Computed values

compound	symmetry	system	method	remark	result	expt.
LiNbO3-type TiNiO3	-	-	MGGAC	not the ground state	magnetic moment per atom 0.40 μB/atom	TiNiO3 (R-3): saturation moment per atom = 0.446 μB (in a saturating field, 1.5 K, pulsed-field magnetisation)
Cs2Cu2SnTe4	C222, No. 21	-	DFT-PBEsol	-	reflectance (589 nm) 27.62 %; n(589 nm) 3.008; Im(ñ) at 589 nm 0.748; n(193 nm) 1.390; Im(ñ) at 193 nm 2.112	-
Nb2Mn	I4/mmm, No. 139	-	DFT (LDA)	-	density of states N(E) averaged over approximately EF ± 0.2 eV 0.554 states/eV per atom; average Fermi velocity 5.698 10⁵ m/s	-
Mn2FeAl3	P4/mmm, No. 123	-	DFT-PBEsol	-	magnetic moment per atom 0.00 μB/atom	-
EuCo4P3	P4/mmm, No. 123	+2% equibiaxial strain in (001), other strain components zero	DFT (r2SCAN)	-	magnetic moment per atom 0.86 μB/atom	-
arsenic trichloride	R-3, No. 148	at 6 gigapascals	MACE-MPA-0+D3(BJ) (machine-learned potential)	without LO-TO splitting	highest Γ-point phonon frequency 342 cm^-1	-
VCu	Pm-3m	-	DFT-PBEsol	-	volume 12.4 Å³ per atom	-
Ta2MoS4Se2	P-6m2, No. 187	(0001)-plane biaxial strain: +1.5%	r2SCAN+rVV10	-	volume 21.0 Å³ per atom	-